When Ba2CaB6O12 (R-3) is measured, the optical gap is 6.97 eV (single crystal, UV transmission cutoff). With DFT-HSE06, we obtain for Ba2CaB6O12 (R-3, #148) a calculated VBM–CBM gap of 6.96 eV.
Calculations on a Cs3NbCl8(0001) slab (P63mc, #186) with r2SCAN+rVV10 (remark: may be polar) yield a surface energy of 0.20 J m⁻².
With DFT-r2SCAN, we obtain for a Ti3Zn2N(111) slab (P4132, #213) a surface energy of 2.09 J m⁻².
Calculations on Ti2ZnGa (P4/mmm) with PBEsol+DMFT at 600 K with a fixed double counting, paramagnetic yield a band gap of the paramagnetic state from DMFT of 0.0 eV, a ratio of the DMFT effective mass to the band mass of 1.46, a Sommerfeld parameter γ per f.u. in dynamical mean-field theory (DMFT) of 13.4 mJ/(mol K²), a largest equal-time local moment ⟨m_z²⟩^(1/2) from dynamical mean-field theory (DMFT) of 1.70 Bohr magnetons and a largest PM-state long-lived site magnetic moment along one axis calculated with DMFT of 0.39 Bohr magnetons.
With AMSET (on r2SCAN's bands), we obtain for antiperovskite Sr3GeO (Pnma, #62) an electron mobility in the cell of 129.0 cm²/Vs and a hole mobility μ_p in the solar cell of 83.2 cm²/Vs.
Calculations on Mn2Co5SiB2 (P4/mbm) with DFT-r2SCAN yield a ΔE_f of -0.35 eV atom⁻¹.
Calculations on Cu4TiS4 (I-42m, #121) with r2SCAN+rVV10 yield a bulk modulus of 89 GPa.
With DFT-HSE06, we obtain for SrBi2O6 (P-31m, #162) a calculated minimum direct band gap of 2.91 eV.
With DFT-r2SCAN, we obtain for Li3Pd4Bi (Pmma, #51) a modulus of rigidity (G) of 30 GPa and a Young's modulus (Y) of 80 GPa.
With r2SCAN+rVV10, we obtain for BaAgTeF (P4/nmm, #129) a ΔE_f of -2.21 eV atom⁻¹.
With DFT-r2SCAN, we obtain for Ca3Pd7C2 (R-3m, #166) a bulk modulus of 112 GPa.
Calculations on a Nb5Cu4Si4(301) slab (I4/m, #87) with DFT-r2SCAN yield a work function of 4.40 eV.